DFT results

Within DFT-HSE06, Cd3Zn2TeSe4 (Imm2) is found to have a calculated least direct gap of 1.28 eV. CdI2-type HfS2 was studied in DFT-HSE06, where its calculated least direct gap equals 2.78 eV. Within DFT-r2SCAN, Ruddlesden–Popper Ba3Zr2O7 is found to have a calculated least direct gap of 3.83 eV. Within DFT-r2SCAN, chalcopyrite ZnGeP2 (I-42d, #122) is found to have a calculated least direct gap of 1.63 eV. Experimentally, it has a smallest direct gap of 2.37 eV (chalcopyrite, 300 K, A transition, pseudodirect material). Within DFT-HSE06, Zn2SiO4 (R-3) is found to have a calculated least direct gap of 4.83 eV. In experiments on it, the band gap is 5.4 eV (willemite). SnMoO4 (I4_1md, #109) was studied in HSEsol, where its calculated least direct gap equals 0.99 eV, its density equals 6.74 g/cm³ and its energy above competing phases equals 63 meV/atom. theta-Al2O3 was studied in DFT-HSE06, where its calculated least direct gap equals 6.88 eV. Measurements on Al2O3 (hR10, R-3c) find a band gap of 8.7 eV (ceramic, >99% purity). Within DFT-HSE06, MgZn2Te3 (Cmc2_1, #36) is found to have a calculated least direct gap of 2.61 eV. Within DFT-HSE06, ZrNI (R-3m) is found to have a calculated least direct gap of 2.72 eV. Within DFT-HSE06, In7Te10 (R32, #155) is found to have a calculated least direct gap of 1.77 eV, a density of 5.31 g/cm³ and an energy above competing phases of -5 meV/atom. Within DFT-HSE06, AgCu2PS4 (Pmn2_1, #31) is found to have a calculated least direct gap of 2.63 eV. lithiowodginite (LiTa3O8) was studied in DFT-HSE06, where its calculated least direct gap equals 5.08 eV and its calculated band gap with spin-orbit coupling equals 4.96 eV. Zn5SeS4 (I-4m2) was studied in r2SCANh, where its calculated least direct gap equals 3.07 eV, its calculated band gap with spin-orbit coupling equals 3.00 eV, its density equals 4.39 g/cm³ and its energy above competing phases equals 6 meV/atom. Within DFT-HSE06, Be2TeSe (P-4m2, #115) is found to have a calculated least direct gap of 2.60 eV. Within r2SCAN+U, Ni4TiGeO8 (F-43m, #216) is found to have a calculated least direct gap of 3.13 eV and a calculated band gap with spin-orbit coupling of 3.13 eV. Ag2InGaTe4 (I-4) was studied in HSE06+D3, where its calculated least direct gap equals 1.27 eV, its calculated band gap with spin-orbit coupling equals 1.03 eV, its density equals 6.15 g/cm³ and its energy above competing phases equals 2 meV/atom. In the lab, AgGa0.5In0.5Te2 (alloy, I-42d) shows a band gap of 1.14 eV (film, optical absorption) and a band gap of 1.12 eV (film, 295 K, optical absorption edge). Within DFT-HSE06, K2PdP2 (Cmcm, #63) is found to have a calculated least direct gap of 2.06 eV, a calculated band gap with spin-orbit coupling of 1.85 eV, a density of 3.06 g/cm³ and an energy above competing phases of -100 meV/atom. Experimentally, it has a density of 3.142 g/cm³ (K2PdAs2 type, X-ray). Ag2GeO3 (P2_12_12_1, #19) was studied in DFT-HSE06, where its calculated least direct gap equals 1.52 eV, its density equals 6.33 g/cm³ and its energy above competing phases equals 8 meV/atom. Within DFT-HSE06, Na2Cd2TeO6 (C2/m, #12) is found to have a calculated least direct gap of 3.09 eV. Within DFT-HSE06, GaGeO3 (P-31m, #162) is found to have a calculated least direct gap of 4.03 eV and a calculated band gap with spin-orbit coupling of 3.93 eV. Within r2SCANh, Ag2HgGeTeS3 (Cm, #8) is found to have a calculated least direct gap of 0.89 eV, a calculated band gap with spin-orbit coupling of 0.80 eV, a density of 5.94 g/cm³ and an energy above competing phases of 39 meV/atom. BeSO4 (I-4, #82) was studied in DFT-HSE06, where its calculated least direct gap equals 9.52 eV. ZnScGaO4 (P4_122, #91) was studied in DFT-HSE06, where its calculated least direct gap equals 5.12 eV. Within DFT-HSE06, MgSb2O6 (P-31m, #162) is found to have a calculated least direct gap of 4.31 eV. In the lab, MgSb2O6 (P42/mnm) shows an optical gap of 4.05 eV (the middle of three measurements from 3.86 to 4.3 eV, at an unstated temperature).